| Crystal | Space group | System | measured | Method | Result |
|---|---|---|---|---|---|
| ClV⁺ center in 3C-SiC with three back Sn atoms under (+0.4, −2, −2)% strain | - | - | - | Our DFT code (PBE, 216 sites) | zero-field splitting D 891.0 MHz; rhombic splitting E 42.7 MHz; contact coupling a of ¹³C at C1 58.7 MHz; dipolar coupling b of ¹³C at C1 18.8 MHz |
| TbNiSi2 | Cmcm | (131) surface, no spin | - | r²SCAN | surface energy 1.46 J/m² |
| HgSO4 | Pmn21 | - | volume 12.59 Å³/atom (diffraction) | HSE06+D3 | volume 12.6 Å³ per atom |
| SiC: 4H-SiC with 2 N and 1 Si added, structure df7b5d | - | - | - | Our DFT code (PBEsol) | energy from the start -0.81 eV |
| Au deposited on Pd(100) at 342 K and 0.05 ML/s | - | - | - | PBE hop and exchange barriers with kinetic Monte Carlo | atoms swapped into the seed 0.0 % |
| Na3FeO4 | C2/m | - | - | r2SCAN+U | density 3.64 g/cm³; states at Fermi level 0.258 per eV per atom |
| La2 Mo1 O6 | I$\bar{4}$2m | - | - | r²SCAN | net moment 0.00 μB per atom |
| Ga-doped SiGe (39% Ge, [Ga] = 10^19.33 cm⁻³) grown at 880 °C | - | - | - | VASP (PBEsol with hybrid band edges) | log10 of the holes per cm³ 19.33; log10 of the compensating charge per cm³ 12.56; supersaturation -0.338 eV |
| Si: the Si(001) surface with 1 C and 2 H added, and 2 Si removed, structure 93ed4d | - | - | - | Our DFT code (PBEsol) | energy from the start -1.28 eV |
| lithium indium oxide | Pna2$_1$ | - | - | r2SCAN+rVV10 | energy of formation -1.90 eV per atom |
| MoS$_2$ doped to 10^19.5 cm⁻³ with niobium and grown at 1100 °C with the anion chemical potential a fraction 0.85 of the way from the anion-poor to the anion-rich limit | - | - | - | Our DFT code (r2SCAN) | log10 of the holes per cm³ 19.04; acceptor level 0.0980 eV; supersaturation -0.906 eV |
| Ge1 O21 Sr7 Ti6 | R$\bar{3}$ | - | - | r²SCAN | density 5.27 g/cm³; energy above competing phases 2 meV/atom; cohesive energy 6.30 eV/atom |